First-principles data

compound; symmetry; case; lab value; method; remark; result
In2TaNbP4I4; -; sheet; -; LDA; doubtful; electron affinity 5.45 eV
pyrargyrite (Ag3SbS3); R3c; -; -; PBE; -; hole mass (harmonic mean over directions) 0.559 m_e
MoReS4; -; isolated sheet, uniaxial Δa/a0 = -0.5%, with a the shortest lattice vector; -; PBEsol; -; transverse strain in the plane 0.119 %
WTe2; Pmn21; under uniaxial strain of -1% in the [010] direction; -; vdW-DF-C09; -; density of states within about 0.4 eV of the Fermi level 0.259 states/eV per atom
Ni12CdAl3; P4/mmm; -; -; LDA; -; net magnetic moment 0.14 μB/atom
BiFeO3; R3m; under an applied pressure of 12 GPa; BiFeO3 (R3c) at ambient pressure: volume = 12.47 Å³/atom (295 K, diffraction); PET-OMat-S (machine-learned potential); -; volume 12.1 Å³/atom
Sr2FeCuO6; Fm-3m; under uniaxial strain of +2.4% in the [111] direction; -; PBEsol; -; volume 11.1 Å³/atom
Bi8Se3S; P3m1; +1.6% uniaxial strain along [0001]; -; PW91; -; density of states within about 0.4 eV of the Fermi level 0.429 states/eV per atom
CoNi3B2; Fmm2; -; -; PBEsol; -; "lattice constant a 4.185 Å; lattice constant b 6.952 Å; lattice constant c 6.965 Å; density 8.412 g/cm³; mean distance to the nearest neighbour 2.100 Å; shortest distance from Co to its first shell of neighbours 2.100 Å"
HfSeTe; P63mc; -; -; r²SCAN+D3(BJ); -; calculated smallest direct gap 0.895 eV
24R-SiC; R3m; +1.2% biaxial strain parallel to (0001); -; Tersoff (force field); -; "energy relative to the unstrained cell 5.110 meV/atom; mean in-plane stress, positive in tension 6.826 GPa"
ordered AlAs0.5Sb0.5; R3m; -; -; PBEsol; -; lowest optical phonon at the zone centre (negative if imaginary) 56.91 cm⁻¹
Hf3SiO4; Imm2; -; -; PBE; -; formation energy -2.05 eV/atom
CdIn2Se4; Ama2; -; -; PBEsol; -; energy relative to the I-4 order 17.08 meV/atom
Mn4Al11; P-1; biaxially strained by +3.6% in the (100) plane, cell otherwise fixed; -; PBE; doubtful; net magnetic moment 0.17 μB/atom
PbGeO3; Cm; under uniaxial strain of -2% in the [100] direction; unstrained PbGeO3 (R-3): volume = 17.08 Å³/atom (293 K, diffraction); LDA; -; volume 14.1 Å³/atom
Hf2NiCu; Amm2; +0.8% biaxial strain parallel to (010); -; PET-OMat-S (machine-learned potential); -; volume 16.7 Å³/atom
Mg2AlNbO6; R3; R3 atomic arrangement with 54% mixed pairs; -; PET-OMat-S (machine-learned potential); -; energy relative to the R3 order with 46% unlike pairs 10.19 meV/atom
Si5C3Ge2; I-4m2; +1.5% biaxial strain parallel to (001); -; SevenNet-0 (machine-learned potential); doubtful: it relaxed to a cell whose proportions differ from the given one's by over 8%; "energy relative to the unstrained cell 3.194 meV/atom; mean in-plane stress, positive in tension 2.412 GPa"
Cr6B2Sn5; Amm2; -; -; PBE; -; largest spin moment on one atom 2.230 μB
HfNb3Mo2C3; P3m1; -; -; r2SCAN; -; density of states within about 0.2 eV of the Fermi level 0.473 states/eV per atom
ordered Ga0.875Al0.125P; P3m1; -; -; PBEsol; -; volume 20.1 Å³/atom
GeSe2; -; isolated sheet, in-plane εxx = εyy = +1.6%; -; PET-MAD-S 1.6 (machine-learned potential); -; lowest optical phonon at the zone centre (negative if imaginary) 82.43 cm⁻¹
TaAs; I41md; -; -; rev-vdW-DF2; -; lowest optical phonon at the zone centre (negative if imaginary) 120.8 cm⁻¹